HSE gives AgAu$_2$Sb in Pmc2$_1$, orthorhombic a calculated fundamental gap including spin–orbit effects of 0.00 eV.
r²SCAN gives BiAg$_5$Pd$_6$ in Immm, orthorhombic a calculated fundamental gap including spin–orbit effects of 0.00 eV.
r²SCAN predicts that PtPdB in Fdd2, orthorhombic has a calculated fundamental gap including spin–orbit effects of 0.00 eV.
HSE predicts that BiY$_6$Sb$_3$As$_2$ in C2/m, monoclinic has a calculated fundamental gap including spin–orbit effects of 0.00 eV.
HSE predicts that OsBaH$_9$ in P6$_3$/mmc, hexagonal has a calculated fundamental gap including spin–orbit effects of 0.00 eV.
r²SCAN predicts that CaLaSn in I4/mmm has a calculated fundamental gap including spin–orbit effects of 0.00 eV.
r²SCAN gives Pb$_3$CuY$_5$ in P6$_3$/mcm, hexagonal a calculated fundamental gap including spin–orbit effects of 0.00 eV.
HSE predicts that InSr$_3$O in C2/c, monoclinic has a calculated fundamental gap including spin–orbit effects of 0.00 eV.
HSE gives ZrTh$_3$Sr$_4$N$_8$ in R$\bar{3}$m, rhombohedral a calculated fundamental gap including spin–orbit effects of 1.11 eV.
r²SCAN predicts that MgIrAs in Pnma has a calculated fundamental gap including spin–orbit effects of 0.00 eV.
HSE predicts that BiInCa in Pnma, orthorhombic has a calculated fundamental gap including spin–orbit effects of 0.00 eV.
HSE predicts that HgMg$_2$Ge in Fm$\bar{3}$m, cubic has a calculated fundamental gap including spin–orbit effects of 0.00 eV.
r²SCAN predicts that Ta3Ga2C in P4132 has a calculated fundamental gap including spin–orbit effects of 0.00 eV.
HSE gives Pd$_3$NiTiZrHfAs$_4$ in Pm, monoclinic a calculated fundamental gap including spin–orbit effects of 0.00 eV.
r²SCAN predicts that CaLaIr2Ga in Imm2 has a calculated fundamental gap including spin–orbit effects of 0.00 eV.
r²SCAN gives Y10Sn3Te3 in P-62m a calculated fundamental gap including spin–orbit effects of 0.00 eV.
r²SCAN predicts that Ta2NbB4 in Immm has a calculated fundamental gap including spin–orbit effects of 0.00 eV.
r²SCAN predicts that AuAgHf$_4$ in P4/mmm, tetragonal has a calculated fundamental gap including spin–orbit effects of 0.00 eV.
r²SCAN gives BiSrO$_3$ in R$\bar{3}$c, rhombohedral a calculated fundamental gap including spin–orbit effects of 0.00 eV.
Measurements on Ta4Pd3Te16 (C2/m) find a band gap of 0 eV (metallic, no gap). r²SCAN+rVV10 gives Ta4Pd3Te16 in C2/m a calculated fundamental gap including spin–orbit effects of 0.00 eV.
HSE predicts that Ni$_5$SiTe$_2$ in I4/mmm, tetragonal has a calculated fundamental gap including spin–orbit effects of 0.00 eV.
HSE gives Ba$_2$C$_2$I in P$\bar{1}$, triclinic a calculated fundamental gap including spin–orbit effects of 0.00 eV.
r²SCAN gives W$_4$Nb$_5$ in I4/mmm, tetragonal a calculated fundamental gap including spin–orbit effects of 0.00 eV.
r²SCAN gives Pt$_3$Pd$_3$Ni$_2$ in Pmmm, orthorhombic a calculated fundamental gap including spin–orbit effects of 0.00 eV.